## FeCmO$_3$ (R3c)
r2SCAN+U results
theoretical band gap E$_g$: 2.73 eV

## PtS$_4$Sb$_2$ (C2/m)
r2SCAN+rVV10 results
ρ: 5.35 g cm⁻³
formation energy with respect to competing phases: 77 meV atom⁻¹
cohesive energy: 3.73 eV atom⁻¹

## CuO$_3$Si (Pnma), start: r²SCAN
G₀W₀@r2SCAN results
G₀W₀(r²SCAN) bandgap: 3.31 eV
minimum spin-conserving direct band gap (r2SCAN+G0W0): 3.60 eV
exchange splitting of the conduction band minimum from G0W0 on top of r2SCAN: 0.00 eV
VBM spin splitting from G0W0 with an r2SCAN starting point: 0.00 eV
expt.: CuO3Si (dehydrated dioptase, R-3): band gap 3.52 eV (powder, 300 K, UV-VIS reflectance)

## Sm6Co2Ga (Immm)
DFT (r2SCAN) results
volume: 25.8 Å3/atom